crystal & space group & system & method & result & expt. \\
\hline
monoclinic Mg$_3$CdZn$_4$O$_8$ & Pm, #6 & - & PBEsol & lattice constant a 5.660 Å; lattice parameter b 3.265 Å; unit-cell edge length c 10.87 Å; calculated density 4.825 g/cm^3; mean nearest-neighbour distance 1.979 Å; conventional unit cell angle β 99.99 ° & - \\
orthorhombic CaAg & Cmcm, #63 & -0.5% biaxial strain in the (001) plane & r2SCAN & lattice constant a 4.094 Å; lattice parameter b 11.26 Å; unit-cell edge length c 4.638 Å; calculated density 4.595 g/cm^3; mean nearest-neighbour distance 3.011 Å; shortest Ag–X distance (X in the first shell) 2.850 Å & CaAg (Cmcm): a = 4.08, b = 11.48, c = 4.65 Å (diffraction, on the paper's own axes) \\
trigonal Pd$_5$Hg & P3m1, #156 & +1% biaxial strain in the (11-20) plane & PBE & lattice constant a 2.892 Å; unit-cell edge length c 27.52 Å; calculated density 12.34 g/cm^3; mean nearest-neighbour distance 2.795 Å; shortest Hg–X distance (X in the first shell) 2.844 Å; maximum first-shell Hg–neighbour separation r$_{max}$ 2.914 Å & - \\
monoclinic SnGe$_2$SiO$_8$ & P2/m, #10 & - & PBEsol & lattice constant a 4.424 Å; lattice parameter b 2.924 Å; unit-cell edge length c 8.988 Å; calculated density 6.000 g/cm^3; mean nearest-neighbour distance 1.867 Å; conventional unit cell angle β 90.20 ° & - \\
orthorhombic HfZr$_3$O$_8$ & Cmmm, #65 & at 4 GPa & PBEsol & lattice constant a 7.114 Å; lattice parameter b 10.06 Å; unit-cell edge length c 3.557 Å; calculated density 7.569 g/cm^3; mean nearest-neighbour distance 2.171 Å; shortest Zr–X distance (X in the first shell) 2.177 Å & - \\
Ga3AlN4 & P3m1 & -1.6% uniaxial strain along [0001] & PBEsol & lattice constant a 3.174 Å; unit-cell edge length c 10.12 Å; calculated density 5.497 g/cm^3; mean nearest-neighbour distance 1.919 Å; shortest Ga–X distance (X in the first shell) 1.933 Å; maximum first-shell Ga–neighbour separation r$_{max}$ 1.945 Å & - \\
WReS4 & P-6m2 & at 3 GPa & rev-vdW-DF2 & lattice constant a 3.132 Å; unit-cell edge length c 11.88 Å; calculated density 8.194 g/cm^3; mean nearest-neighbour distance 2.405 Å; shortest Re–X distance (X in the first shell) 2.402 Å; maximum first-shell Re–neighbour separation r$_{max}$ 2.402 Å & - \\
orthorhombic HfZrNb$_2$O$_8$ & Amm2, #38 & -2% biaxial strain in the (001) plane & r2SCAN & lattice constant a 3.494 Å; lattice parameter b 6.985 Å; unit-cell edge length c 10.35 Å; calculated density 7.673 g/cm^3; mean nearest-neighbour distance 2.026 Å; shortest Hf–X distance (X in the first shell) 2.025 Å & - \\
ScYAl2O6 & P-3m1 & at 10 GPa & PBE & lattice constant a 3.302 Å; unit-cell edge length c 11.40 Å; calculated density 4.377 g/cm^3; mean nearest-neighbour distance 1.909 Å; shortest O–X distance (X in the first shell) 1.821 Å; maximum first-shell O–neighbour separation r$_{max}$ 1.906 Å & - \\
rhombohedral lithium hexafluoroaurate & R$\bar{3}$, #148 & +0.8% biaxial strain in the (0001) plane & PBEsol & lattice constant a 5.111 Å; unit-cell edge length c 13.57 Å; calculated density 5.157 g/cm^3; mean nearest-neighbour distance 1.928 Å; shortest F–X distance (X in the first shell) 1.911 Å; maximum first-shell F–neighbour separation r$_{max}$ 2.046 Å & unstrained LiAuF6 (R-3): a = 5.003, c = 13.716 Å (299 K, synchrotron powder XRD) \\
Mg5Cd2O7 & I4/mmm & +3% biaxial strain in the (001) plane & PBE & lattice constant a 3.252 Å; unit-cell edge length c 30.28 Å; calculated density 4.753 g/cm^3; mean nearest-neighbour distance 2.100 Å; shortest Cd–X distance (X in the first shell) 2.288 Å; maximum first-shell Cd–neighbour separation r$_{max}$ 2.300 Å & - \\
cubic PbVO3 & Pm-3m & - & PBEsol & lattice constant a 3.848 Å; calculated density 8.919 g/cm^3; mean nearest-neighbour distance 2.084 Å & - \\